First-principles data

compound  symmetry  system  theory  remark  result  experiment
Cd3SbI2Cl  Pm  -  r2SCAN+rVV10  -  net spin moment 0.00 Bohr magnetons per atom  -
orthorhombic GaLiS2  -  temperature: 300  HSE06  -  HSE06 lattice thermal conductivity κ_lat in the c direction at 300 K from the phonon Boltzmann equation 13.53 W/(m K)  thermal conductivity 10.06 W/(m K) (along c, 296.6 K, laser flash)
MgSiAsP  I212121  -  perturbation theory (r2SCAN)  -  electronic dielectric constant supplied to AMSET 8.2  -
TaRbS5  P2_1/c, monoclinic  -  r2SCANh, of the electrons alone, at long wavelengths  -  birefringence magnitude 0.540; index of refraction (n) 2.209  -
ThCe2CaN4  Cmmm, orthorhombic  -  r2SCAN  the magnetic order is undecided  net spin moment 0.21 Bohr magnetons per atom  -
AlZnTa  Amm2, orthorhombic  -  r2SCAN  -  net spin moment 0.00 Bohr magnetons per atom  -
In2Cu3  P-3m1, trigonal  -  r2SCAN, from the Fermi surface  -  mean free-carrier plasma frequency ωpl 6.87 eV  -
LaCsTe2  R-3m, rhombohedral  -  HSE06  -  calculated bandgap energy 2.21 eV  -
Mg2Cd3Se5  Cmc21  temperature: 300, mass of: Mg, mass: 112.4  Boltzmann equation in r2SCAN+rVV10, with Mg's mass set to 112.4  -  Tr(κph)/3 at T = 300 K from the phonon Boltzmann equation at the r2SCAN level, with one atomic species assigned a different mass 5.06 W/(m K); lattice thermal conductivity along the most conductive direction at 300 K (BTE, r2SCAN, atomic mass of one element changed) 5.67 W/(m K); minimum over directions of the lattice thermal conductivity κl at 300 K from r2SCAN Boltzmann transport with mass substitution on one element 4.66 W/(m K); lattice thermal conductivity anisotropy κ_max/κ_min at 300 K with one element's mass changed (BTE, r2SCAN) 1.22; r2SCAN BTE isotope-pure κph at T = 300 K, averaged over directions, with one element assigned a different mass 5.16 W/(m K); average frequency-normalised phonon broadening at 300 K from Boltzmann transport in r2SCAN with a modified mass for one element 2.17 %  -
X1-Lu2SiO5  -  -  r2SCAN  -  r2SCAN-BTE κl ∥ a at 300 K 3.00 W/(m K); κph(300 K) parallel to b from the Peierls–Boltzmann equation at the r²SCAN level 4.70 W/(m K); c-axis lattice thermal conductivity at 300 K from the Boltzmann transport equation with r2SCAN 3.81 W/(m K); MFP below which phonons contribute 50% of κ_lat at 300 K (r²SCAN, BTE) 45.7 nm; κL (avg., isotopically pure, 300 K, r2SCAN-BTE) 3.79 W/(m K); four-phonon contribution to the total scattering rate of heat-carrying phonons at 300 K (BTE, r2SCAN) 8.2 %  Lu2SiO5 (monoclinic C, C2/c): thermal conductivity 5.3 W/(m K) (single crystal)
W4SrO12  Im-3m, cubic  -  r2SCAN  -  ΔHf -2.49 eV atom⁻¹  -
PtLi2O2  Immm, orthorhombic  temperature: 300  Boltzmann equation in the hybrid HSE06  -  direction-averaged lattice thermal conductivity κ_lat at 300 K from the HSE06 phonon BTE 14.71 W/(m K); HSE06-BTE phonon thermal conductivity at 300 K, minimised over all directions 7.43 W/(m K); κL,max/κL,min at 300 K (HSE06, BTE) 3.64; average phonon linewidth-to-frequency ratio at 300 K from the Boltzmann transport equation with HSE06 3.52 %; HSE06 BTE fraction of phonon thermal conductivity arising from intermode tunneling at 300 K 2.02 %  -
Ni2LiO4  Imma, orthorhombic  -  r2SCANh  -  calculated lowest direct bandgap 1.79 eV; density ρ 4.92 g/cm³; energy above the lowest-energy combination of other phases -13 meV/atom  -
Al2MoO6  P42/mnm  -  phonons at Γ and the response to a field (r2SCAN)  -  static relative permittivity supplied to AMSET 25.1; ħω_po 88 meV  -
Al3Fe5Ca8O20  P1, triclinic  -  r2SCAN+U  -  V/N 11.9 Å^3/atom  -
In3Y2  Fdd2, orthorhombic  -  isotropic Eliashberg theory in r2SCAN  -  superconducting critical temperature Tc (isotropic Migdal–Eliashberg, r2SCAN, with any spin–orbit coupling correction) 0.4 K  -
ScCu3S3  R-3, rhombohedral  -  HSE06  -  calculated lowest direct bandgap 2.33 eV; density ρ 4.75 g/cm³; energy above the lowest-energy combination of other phases 8 meV/atom  ScCu3S3 (trigonal, P-3): band gap 1.86 eV (thermal gap from conductivity)
Cu6YO8I  Fm-3m, cubic  -  Meep, on r2SCAN  -  polarization extinction ratio (PER) of the wire grid at 193 nm 53.0 dB; wire grid polarizer transmission (193 nm) 28 %  -
AlU  Cmcm, orthorhombic  -  r2SCAN  -  V/N 19.3 Å^3/atom  -
NaAgV2O4F4  P2/c  -  r2SCAN  -  V/N 12.3 Å^3/atom  volume 12.42 Å³/atom (100 K, diffraction)
HfNb2C2  Immm  (010) surface  r2SCAN  -  surface energy σ 2.18 J m⁻²  -
Ir5Sn7  I4mm  -  r2SCAN  -  ratio of the second-largest to the largest principal plasma energy 1; flat-surface solar absorptance 52 %; visible light transmittance of a film 10 nm thick 25 %; localised surface plasmon Q factor (−ε1/ε2) for 633 nm light 0.00; reflectance at 633 nm 45 %; polarization-dependent reflectance difference (633 nm) 4 points  -
WTiN2  P4/mmm, tetragonal  -  r2SCAN, from the optical spectrum  -  conduction-electron plasma energy 8.89 eV  -
Ti8C2N3(2 0 -1) slab  C2/m, monoclinic  -  r2SCAN  -  surface energy σ 1.97 J m⁻²  -
HfTi2N3  Immm  -  PBEsol  -  net spin moment 0.00 Bohr magnetons per atom  -
Mo6NdS8  R-3, rhombohedral  -  r2SCAN+rVV10  -  V/N 18.3 Å^3/atom  -
Ti3N  R-3c  -  r2SCAN  -  ΔHf -1.07 eV atom⁻¹  -
Ta2Ba3O8  R-3m, rhombohedral  gap: HSE06, wavelength: 420, thickness: 500  r2SCAN with independent particles and HSE06's gap  -  polarization anisotropy of the absorption onset 0.15 eV; α(420 nm) 0.00 per μm; theoretical maximum solar cell efficiency for a film 500 nm thick 0.0 %; IPA optical dielectric constant 3.53; Abbe number (νd) 44.7  -
Pt2Mn  I4_1/amd, tetragonal  -  r2SCAN  -  density ρ 16.51 g/cm³; energy above the lowest-energy combination of other phases 1 meV/atom; cohesive energy 5.46 eV atom⁻¹; Fermi-level density of states 0.35 per eV per atom  -
Zn4Co  I4/m, tetragonal  -  r2SCAN  -  density ρ 8.21 g/cm³; energy above the lowest-energy combination of other phases 40 meV/atom; cohesive energy 2.15 eV atom⁻¹; Fermi-level density of states 0.14 per eV per atom  -
Al4Fe2O9  P-3c1, trigonal  -  r2SCAN+U  -  V/N 9.1 Å^3/atom  -
V2TiO4  Imma, orthorhombic  -  r2SCAN+U  -  maximum local moment m_max 2.11 μB; μ_0M_s 0.00 T; energy change from FM to the most stable non-FM ordering -213 meV per magnetic atom  -